{"compound": "MgHfAu2", "space_group": "Fm-3m", "method": "r2SCAN", "volume [Å³/atom]": 18.3}
{"compound": "MgPb4Te2S2Se", "space_group": "C2/m", "method": "PBEsol", "volume [Å³/atom]": 27.6}
{"compound": "WNbCu3Al3", "space_group": "P4mm", "method": "r2SCAN", "volume [Å³/atom]": 14.2}
{"compound": "InAl4N4As", "space_group": "R3m", "method": "PBEsol", "volume [Å³/atom]": 13.4}
{"compound": "Sn3SeTe2", "space_group": "P3m1", "method": "r2SCAN", "volume [Å³/atom]": 31.1}
{"compound": "Rh5Al", "space_group": "P4/mmm", "method": "PET-OMAD-S (machine-learned potential)", "volume [Å³/atom]": 13.4}
{"compound": "BaPb3Te4", "space_group": "Cmmm", "method": "PBEsol", "volume [Å³/atom]": 35.6}
{"compound": "LiHg2TlSe2S2", "space_group": "C2", "method": "PBEsol", "volume [Å³/atom]": 26.0}
{"compound": "AsOF", "space_group": "P-1", "method": "HSE06+D3", "volume [Å³/atom]": 16.5}
{"compound": "In4GaAsSb4", "space_group": "Imm2", "system": "at 6 GPa", "method": "PBEsol", "volume [Å³/atom]": 29.0}
{"compound": "Ga2AlNSb2", "space_group": "I-4m2", "method": "PET-OMat-S (machine-learned potential)", "volume [Å³/atom]": 21.0}
{"compound": "W2N", "space_group": "R-3m", "system": "at 8 GPa", "method": "PBEsol", "volume [Å³/atom]": 11.7}
{"compound": "HgIn4Sb4S", "space_group": "R3m", "system": "+2% uniaxial strain along [1-100]", "method": "HSE12", "volume [Å³/atom]": 33.5}
{"compound": "Cd2HfSnO6", "space_group": "R3", "system": "-1.5% biaxial strain in the (0001) plane", "method": "PBEsol", "volume [Å³/atom]": 12.4}
{"compound": "Cd3In", "space_group": "Pm-3m", "method": "HSEsol", "volume [Å³/atom]": 22.0}
{"compound": "Zr2VGa3", "space_group": "R-3m", "method": "PBEsol", "volume [Å³/atom]": 16.6}
{"compound": "Ti3MoCN", "space_group": "Imm2", "method": "PBEsol", "volume [Å³/atom]": 12.5}
{"compound": "Al4GaN5", "space_group": "Immm", "system": "-2.4% biaxial strain in the (001) plane", "method": "r2SCAN", "volume [Å³/atom]": 8.1}
{"compound": "AlTe", "space_group": "Fm-3m", "method": "MS-PBEl", "volume [Å³/atom]": 24.6}
{"compound": "hcp Mg", "space_group": "P63/mmc", "method": "PET-OMAD-S (machine-learned potential)", "volume [Å³/atom]": 22.4, "expt.": "volume = 23.24 Å³/atom (diffraction)"}
{"compound": "Cd4MgHgSe5Te", "space_group": "Cm", "method": "PBEsol", "volume [Å³/atom]": 28.9}
{"compound": "Al4NP2As", "space_group": "P-4m2", "method": "r2SCAN", "volume [Å³/atom]": 17.8}
{"compound": "TeSe2", "space_group": "C2", "method": "optB88-vdW", "remark": "doubtful: it relaxed to a cell whose proportions differ from the given one's by over 8%", "volume [Å³/atom]": 29.2}
{"compound": "MgHgSe2", "space_group": "P-4m2", "method": "r2SCAN", "volume [Å³/atom]": 27.8}